Simulation summary

At the r2SCAN meta-GGA level, Al3Ru4Ge (No. 47) shows an electron-phonon coupling constant λ of 0.324 and an electrons' mean free path at 300 K of 9.919 nm.

According to GGA-PBEsol, rutile-type IrO2 (-1% [100] uniaxial strain) has an electron-phonon coupling constant λ of 0.155 and an electrons' mean free path at 300 K of 16.49 nm.

At the r2SCAN meta-GGA level, VTa (No. 221) (SL with (m, n) = (1, 1)) shows an electron-phonon coupling constant λ of 1.258 and an electrons' mean free path at 300 K of 2.121 nm. In the lab, Ta0.5V0.5 (alloy, Im-3m) shows an electron–phonon coupling constant of 0.558 (by McMillan's formula, McMillan formula).

At the GGA-PBEsol level, ZnNb2Ti3 (No. 65) (remark: doubtful) shows an electron-phonon coupling constant λ of 1.235 and an electrons' mean free path at 300 K of 1.321 nm.

At the GGA-PBEsol level, Mo5W3 (No. 69) shows an electron-phonon coupling constant λ of 0.361 and an electrons' mean free path at 300 K of 14.26 nm.

According to GGA-PBEsol, InTi3B4 (No. 47) (in the unit cell of Sc3InB4) has an electron-phonon coupling constant λ of 0.296 and an electrons' mean free path at 300 K of 5.970 nm.

According to GGA-PBEsol, Ir2Ru (No. 63) (in the unit cell of RuCu2) has an electron-phonon coupling constant λ of 0.399 and an electrons' mean free path at 300 K of 8.918 nm.

According to GGA-PBEsol, NiTiSi4 (No. 123) (+0.8% (100) biaxial strain) has an electron-phonon coupling constant λ of 0.258 and an electrons' mean free path at 300 K of 10.84 nm.

At the r2SCAN meta-GGA level, CuIr2Sc3 (No. 65) shows an electron-phonon coupling constant λ of 0.299 and an electrons' mean free path at 300 K of 10.49 nm.

According to GGA-PBEsol, TaW (Cmm2) has an electron-phonon coupling constant λ of 0.400 and an electrons' mean free path at 300 K of 9.820 nm.

At the GGA-PBEsol level, V (No. 227) (remark: doubtful) shows an electron-phonon coupling constant λ of 0.855 and an electrons' mean free path at 300 K of 1.424 nm. In the lab, V (bcc, Im-3m) shows an electron–phonon coupling constant of 0.6.

According to r2SCAN meta-GGA, SnIn3Ca2 (No. 8) has an electron-phonon coupling constant λ of 0.561 and an electrons' mean free path at 300 K of 5.233 nm.